{"formula": "CaZn2", "sg": "Imma", "xc": "DFT-r2SCAN", "ρa(300 K) [micro-ohm cm]": 18, "300 K resistivity in the b direction [micro-ohm cm]": 26, "resistivity parallel to c at 300 K [micro-ohm cm]": 21}
{"formula": "SmPd2Ga2", "sg": "I4/mmm", "xc": "DFT-r2SCAN", "ρa(300 K) [micro-ohm cm]": 25, "resistivity parallel to c at 300 K [micro-ohm cm]": 23}
{"formula": "BaZnSn", "sg": "P63/mmc", "xc": "PBEsol+SOC", "ρa(300 K) [micro-ohm cm]": 55, "resistivity parallel to c at 300 K [micro-ohm cm]": 200}
{"formula": "Sc2RhCuGa4", "sg": "Amm2", "xc": "DFT-r2SCAN", "ρa(300 K) [micro-ohm cm]": 41, "300 K resistivity in the b direction [micro-ohm cm]": 19, "resistivity parallel to c at 300 K [micro-ohm cm]": 36}
{"formula": "TaTe3", "sg": "Cmcm", "xc": "DFT-r2SCAN", "ρa(300 K) [micro-ohm cm]": 30, "300 K resistivity in the b direction [micro-ohm cm]": 460, "resistivity parallel to c at 300 K [micro-ohm cm]": 71}
{"formula": "LaRhIn", "sg": "P-62m", "xc": "DFT-r2SCAN", "ρa(300 K) [micro-ohm cm]": 120, "resistivity parallel to c at 300 K [micro-ohm cm]": 70}
{"formula": "FeB-type HfSi", "sg": "Pnma", "xc": "PBEsol+SOC", "ρa(300 K) [micro-ohm cm]": 24, "300 K resistivity in the b direction [micro-ohm cm]": 23, "resistivity parallel to c at 300 K [micro-ohm cm]": 27}
{"formula": "V2P", "sg": "Pnma", "xc": "DFT-r2SCAN", "ρa(300 K) [micro-ohm cm]": 39, "300 K resistivity in the b direction [micro-ohm cm]": 54, "resistivity parallel to c at 300 K [micro-ohm cm]": 52}
{"formula": "ThNiSi", "sg": "I41md", "xc": "DFT-r2SCAN", "ρa(300 K) [micro-ohm cm]": 71, "resistivity parallel to c at 300 K [micro-ohm cm]": 99}
{"formula": "Ir3Si", "sg": "I4/mcm", "xc": "DFT-r2SCAN", "ρa(300 K) [micro-ohm cm]": 88, "resistivity parallel to c at 300 K [micro-ohm cm]": 65}
{"formula": "D019 WIr3", "xc": "DFT-r2SCAN", "ρa(300 K) [micro-ohm cm]": 19, "resistivity parallel to c at 300 K [micro-ohm cm]": 16}
{"formula": "Sc3Si5", "sg": "Fdd2", "xc": "DFT-r2SCAN", "ρa(300 K) [micro-ohm cm]": 40, "300 K resistivity in the b direction [micro-ohm cm]": 28, "resistivity parallel to c at 300 K [micro-ohm cm]": 52}
{"formula": "Tm2AlSi2", "sg": "Immm", "xc": "DFT-r2SCAN", "ρa(300 K) [micro-ohm cm]": 29, "300 K resistivity in the b direction [micro-ohm cm]": 16, "resistivity parallel to c at 300 K [micro-ohm cm]": 41}
{"formula": "LaPdIn2", "sg": "Cmcm", "xc": "DFT-r2SCAN", "ρa(300 K) [micro-ohm cm]": 78, "300 K resistivity in the b direction [micro-ohm cm]": 72, "resistivity parallel to c at 300 K [micro-ohm cm]": 86}
{"formula": "Pt2Sn3", "sg": "P63/mmc", "xc": "PBEsol+SOC", "ρa(300 K) [micro-ohm cm]": 14, "resistivity parallel to c at 300 K [micro-ohm cm]": 47}
{"formula": "Sc4P3Se", "sg": "Cmmm", "xc": "DFT-r2SCAN", "ρa(300 K) [micro-ohm cm]": 15, "300 K resistivity in the b direction [micro-ohm cm]": 15, "resistivity parallel to c at 300 K [micro-ohm cm]": 14}
{"formula": "Pd5TlAs", "sg": "P4/mmm", "xc": "DFT-r2SCAN", "ρa(300 K) [micro-ohm cm]": 17, "resistivity parallel to c at 300 K [micro-ohm cm]": 12}
{"formula": "TiPt8", "sg": "I4/mmm", "xc": "DFT-r2SCAN", "ρa(300 K) [micro-ohm cm]": 13, "resistivity parallel to c at 300 K [micro-ohm cm]": 11}
{"formula": "BiSc3Te2", "sg": "I4/mmm", "xc": "DFT-r2SCAN", "ρa(300 K) [micro-ohm cm]": 53, "resistivity parallel to c at 300 K [micro-ohm cm]": 39}
{"formula": "Zr3C2N", "sg": "P-3m1", "xc": "DFT-r2SCAN", "ρa(300 K) [micro-ohm cm]": 10, "resistivity parallel to c at 300 K [micro-ohm cm]": 18}
{"formula": "SrMg2Pt", "sg": "Cmcm", "xc": "PBEsol+SOC", "ρa(300 K) [micro-ohm cm]": 24, "300 K resistivity in the b direction [micro-ohm cm]": 32, "resistivity parallel to c at 300 K [micro-ohm cm]": 15}
{"formula": "Y3Ru2Ge3", "sg": "Cmcm", "xc": "DFT-r2SCAN", "ρa(300 K) [micro-ohm cm]": 48, "300 K resistivity in the b direction [micro-ohm cm]": 120, "resistivity parallel to c at 300 K [micro-ohm cm]": 110}
{"formula": "L12 MnZn3", "xc": "DFT-PBEsol", "ρa(300 K) [micro-ohm cm]": 16, "300 K resistivity in the b direction [micro-ohm cm]": 16, "resistivity parallel to c at 300 K [micro-ohm cm]": 16}
{"formula": "Nb2InC MAX phase", "sg": "P63/mmc", "xc": "DFT-r2SCAN", "ρa(300 K) [micro-ohm cm]": 20, "resistivity parallel to c at 300 K [micro-ohm cm]": 41}
{"formula": "Nb2GaC MAX phase", "xc": "DFT-r2SCAN", "ρa(300 K) [micro-ohm cm]": 19, "resistivity parallel to c at 300 K [micro-ohm cm]": 52}
{"formula": "Ca2Pt3CuSi4", "sg": "P-4m2", "xc": "PBEsol+SOC", "ρa(300 K) [micro-ohm cm]": 23, "resistivity parallel to c at 300 K [micro-ohm cm]": 92}
{"formula": "delafossite CoPdO2", "sg": "R-3m", "xc": "DFT-r2SCAN", "ρa(300 K) [micro-ohm cm]": 3.5, "resistivity parallel to c at 300 K [micro-ohm cm]": 950, "experiment": "resistivity 3.05 μΩ cm (in the basal plane, 295 K, ion-beam-patterned bars), resistivity 2100 μΩ cm (delafossite, along c, 298 K)"}
{"formula": "Nb5Cu4Si4", "sg": "I4/m", "xc": "DFT-r2SCAN", "ρa(300 K) [micro-ohm cm]": 41, "resistivity parallel to c at 300 K [micro-ohm cm]": 28}
{"formula": "Co2AlSi2", "sg": "P-3m1", "xc": "DFT-r2SCAN", "ρa(300 K) [micro-ohm cm]": 7.6, "resistivity parallel to c at 300 K [micro-ohm cm]": 11}
{"formula": "Ti2ZnC", "sg": "P63/mmc", "xc": "DFT-r2SCAN", "ρa(300 K) [micro-ohm cm]": 21, "resistivity parallel to c at 300 K [micro-ohm cm]": 99}
{"formula": "Fe3Pt4Ag", "sg": "P4/mmm", "xc": "DFT-PBEsol", "ρa(300 K) [micro-ohm cm]": 4.3, "resistivity parallel to c at 300 K [micro-ohm cm]": 7.7}
{"formula": "La3Pd2CuIn3", "sg": "P-62m", "xc": "DFT-r2SCAN", "ρa(300 K) [micro-ohm cm]": 90, "resistivity parallel to c at 300 K [micro-ohm cm]": 27}